We ran SevenNet-l3i5 (machine-learned potential) on zinc-blende SiGe [F-43m] (+2.25% uniaxial strain along [110]) (remark: without LO-TO splitting) and found that its highest optical phonon frequency at Γ is 337 1/cm. Experimentally, Si0.5Ge0.5 (diamond-type random alloy, Fd-3m) has a highest zone-centre phonon of 490 cm⁻¹ (film, 300 K, Raman scattering).

We ran r²SCAN on LuIrF6 [R-3] (remark: without LO-TO splitting) and found that its highest optical phonon frequency at Γ is 627 1/cm.

We ran PET-OMAD-S (machine-learned potential) on YScIn2N4 [P4mm] (remark: without LO-TO splitting) and found that its highest optical phonon frequency at Γ is 614 1/cm.

When LiRhNiIn [F-43m] is calculated with HSE06 (remark: without LO-TO splitting), the highest optical phonon frequency at Γ is 390 1/cm.

When Rh2ZnAl [Fm-3m] (+2% uniaxial strain along [001]) is calculated with MACE-MPA-0 (machine-learned potential) (remark: without LO-TO splitting), the highest optical phonon frequency at Γ is 276 1/cm.

When Mg4SnSe2Te3 [R3m] (under biaxial strain of +2% in the (0001) plane) is calculated with PBEsol (remark: without LO-TO splitting), the highest optical phonon frequency at Γ is 275 1/cm.

We ran HSE06 on MoNi2 [Fd-3m] (remark: doubtful: a missing or small moment may come from starting with too little spin, or none; without LO-TO splitting) and found that its highest optical phonon frequency at Γ is 414 1/cm.

When CsRbK2ZnAs2 [R3m] is calculated with r²SCAN (remark: without LO-TO splitting), the highest optical phonon frequency at Γ is 330 1/cm.

When MoNiGe [Pnma] is calculated with MACE-MPA-0 (machine-learned potential) (remark: without LO-TO splitting), the highest optical phonon frequency at Γ is 259 1/cm.

We ran rVV10 on lithium fluorosulfonate [C2/m] (under biaxial strain of +1.5% in the (001) plane) (remark: without LO-TO splitting) and found that its highest optical phonon frequency at Γ is 1261 1/cm.

We ran PBEsol on KNaAu2Te2 [P-3m1] (remark: without LO-TO splitting) and found that its highest optical phonon frequency at Γ is 143 1/cm.

We ran r²SCAN on AgAuIn2S4 [I-4] (remark: without LO-TO splitting) and found that its highest optical phonon frequency at Γ is 319 1/cm.